beta-Zr (Im-3m): calculated and measured properties

### Volume
| source | value | notes |
|---|---|---|
| measured | 23.72 Å³/atom | diffraction |
| LAK | 24.56 Å³/atom | calculated |
| PBEsol+SOC | 21.81 Å³/atom | calculated |
| EAM (force field) | 22.6 Å³/atom | calculated |
| LDA | 21.26 Å³/atom | calculated |
| HSE06 | 22.95 Å³/atom | calculated |
| rSCAN | 22.81 Å³/atom | calculated |
| MEAM (force field) | 22.94 Å³/atom | calculated |
| vdW-DF2 | 24.2 Å³/atom | calculated |
| PET-OMAD-S (machine-learned potential) | 21.77 Å³/atom | calculated |
| r2SCAN | 22.92 Å³/atom | calculated |
| PBEsol | 21.8 Å³/atom | calculated |
| PBE | 22.84 Å³/atom | calculated |
| r2SCAN+SOC | 22.96 Å³/atom | calculated |
| rev-vdW-DF2 | 22.44 Å³/atom | calculated |

### Band gap
| source | value | notes |
|---|---|---|
| measured | 0 eV | β (bcc), metallic, no gap |
| HSE06 | 0.00 eV | calculated |
| PBEsol+SOC | 0.00 eV | calculated |
| SCAN | 0.00 eV | calculated |
| LAK | 0.00 eV | calculated |
| PBE | 0.00 eV | calculated |
| AM05 | 0.00 eV | calculated |
| LDA (VWN) | 0.00 eV | calculated |
| optB88-vdW | 0.00 eV | calculated |
| rSCAN | 0.00 eV | calculated |
| LDA+SOC | 0.00 eV | calculated |
| PBEsol | 0.00 eV | calculated |
| LDA | 0.00 eV | calculated |
| r2SCAN | 0.00 eV | calculated |
| r2SCAN+SOC | 0.00 eV | calculated |

### Lattice constant a
| source | value | notes |
|---|---|---|
| measured | 3.609 Å | β, bcc, above 863 C |
| measured | 3.62 Å | β, bcc, phase stable above 867 C |
| measured | 3.61 Å | β, bcc, above 840 C |
| measured | 3.616 Å | β, bcc, high-temperature phase |
| PBEsol | 3.519 Å | calculated |
| r2SCAN | 3.581 Å | calculated |
| PBE | 3.574 Å | calculated |

### Density
| source | value | notes |
|---|---|---|
| measured | 6.44 g/cm³ | β, bcc, high-temperature phase |
| measured | 6.45 g/cm³ | β, high-temperature phase, first solid formed on freezing |
| measured | 6.39 g/cm³ | beta, A2, bcc, high-temperature phase, stable above 862 C, X-ray |
| r2SCAN | 6.61 g/cm³ | calculated |
| PBE | 6.621 g/cm³ | calculated |
| PBEsol | 6.949 g/cm³ | calculated |